HSE06@PBE predicts that high tridymite (silica) (biaxially strained by +1.6% in the (10-10) plane) has a calculated band gap of 7.08 eV. Measurements on unstrained SiO2 (phase not stated) find a band gap of 9.0 eV (300 K).

vdW-DF gives Co1 Ga1 In1 La1 (Cmmm, no. 65) a calculated band gap of 0.00 eV.

HSE06@PBE gives lead zirconate (Amm2, no. 38) (+3.38% [001]/[010] shear strain) a calculated band gap of 3.56 eV.

PBE0 gives Br2Cl3F3 (Cm) (-3.6% uniaxial strain along [010]) a calculated band gap of 3.59 eV.

GGA-PBEsol predicts that As2 Cu1 Y1 (P4/nmm, no. 129) has a calculated band gap of 0.00 eV.

r²SCAN gives Hf3 N4 Ta1 (R-3m, no. 166) (at 1.5 GPa) a calculated band gap of 0.00 eV.

RPBE gives indium monotelluride (P6₃/mmc, no. 194) a calculated band gap of 0.00 eV. When InTe (I4/mcm) is measured, the band gap is 0.22 eV (polycrystal, optical absorption).

HSE gives orthorhombic germanium selenide a calculated band gap of 1.18 eV. When it is measured, the band gap is 1.1 eV (orthorhombic, indirect).

LDA predicts that BAl3N4 (P-43m) (at 4 GPa) has a calculated band gap of 3.30 eV.

GW (G₀W₀@PBEsol) gives Ga1 In3 S1 Se3 (P3m1, no. 156) a calculated band gap of 0.96 eV.

LDA predicts that S6 Se2 Sn3 V1 (P2/m, no. 10) (biaxially strained by -1.6% in the (001) plane) has a calculated band gap of 0.00 eV.

optB88-vdW gives Al8 Cu4 Y1 (I4/mmm, no. 139) (biaxially strained by +2% in the (100) plane) a calculated band gap of 0.00 eV.

HSE gives a 2D sheet of chromium tribromide a calculated band gap of 3.05 eV.

LDA predicts that manganese metavanadate (C2/m, no. 12) has a calculated band gap of 0.23 eV. As measured, MnV2O6 (C2/m) has a band gap of 1.31 eV (powder, diffuse reflectance).

AM05 predicts that Li3 Ni2 O6 Sb1 (C2/m, no. 12) (at the lattice parameters of Li₃Zn₂SbO₆) has a calculated band gap of 1.05 eV.

HSEsol gives rutile titanium dioxide (P4₂/mnm, no. 136) (biaxially strained by +0.75% in the (001) plane) a calculated band gap of 3.35 eV. Experiment gives unstrained TiO2 (rutile, P42/mnm) a band gap of 3.05 eV.

PBE+D3 predicts that Ba1 Cs1 I3 (Pm-3m, no. 221) (at the lattice parameters of CsPbI₃) has a calculated band gap of 3.75 eV.

WC predicts that Mo1 O9 Re2 (P4/mmm, no. 123) has a calculated band gap of 0.00 eV.

HSE06@PBE gives beryllium chloride (P3₁21, no. 152) a calculated band gap of 7.86 eV.

revTPSS gives CoPdBiAs (Pmm2) a calculated band gap of 0.00 eV.

r²SCAN predicts that Mn6 Se5 Te1 (R32, no. 155) has a calculated band gap of 0.96 eV.

r²SCAN predicts that Cu2InAlTe4 (I-4) has a calculated band gap of 0.98 eV.

r2SCAN0 predicts that Al1 B1 N3 Sc1 (P3m1, no. 156) has a calculated band gap of 4.79 eV.

HSE predicts that wurtzite InAs (P63mc) has a calculated band gap of 0.48 eV. In experiments on InAs (wurtzite, P63mc), the band gap is 0.44 eV (nanostructure, 300 K, polarized photocurrent spectroscopy).

GGA-PBEsol gives N2 Ta1 Ti1 (Cm, no. 8) a calculated band gap of 0.00 eV.

HSE gives Ag3 Na1 O2 (R-3m, no. 166) (at 7.5 GPa) a calculated band gap of 2.57 eV.

HSE06@PBE predicts that InAlN2 (P3m1) (+3% biaxial strain in the (0001) plane) has a calculated band gap of 1.79 eV. As measured, Al0.5In0.5N (alloy, wurtzite, P63mc) has an optical gap of 2.56 eV (film, sputtered on sapphire, degenerate n-type 10^20-10^21 cm-3, Burstein-Moss shifted).

HSE06@PBE predicts that InGa2P3 (P3m1) (-3% uniaxial strain along [0001]) has a calculated band gap of 1.68 eV.

GW (G₀W₀@PBE) gives smithsonite (zinc carbonate) (R-3c, no. 167) (uniaxially strained by -3.6% along [0001]) a calculated band gap of 6.30 eV.

PW91+SOC predicts that rock-salt rubidium bromide (Fm-3m, no. 225) (at 4 GPa) has a calculated band gap of 4.60 eV. When RbBr (NaCl structure, Fm-3m) at ambient pressure is measured, the band gap is 7.51 eV.

PBEsol+D3(BJ) gives 4H-silicon carbide (P6₃mc, no. 186) (uniaxially strained by +1% along [0001]) a calculated band gap of 2.27 eV. In experiments on unstrained SiC (4H, P63mc), the band gap is 3.3 eV (indirect).

GGA-PBEsol gives fcc Ir (Fm-3m) (at 20 GPa) a calculated band gap of 0.00 eV. In the lab, Ir (Fm-3m) at ambient pressure shows a band gap of 0 eV (a metal, no gap).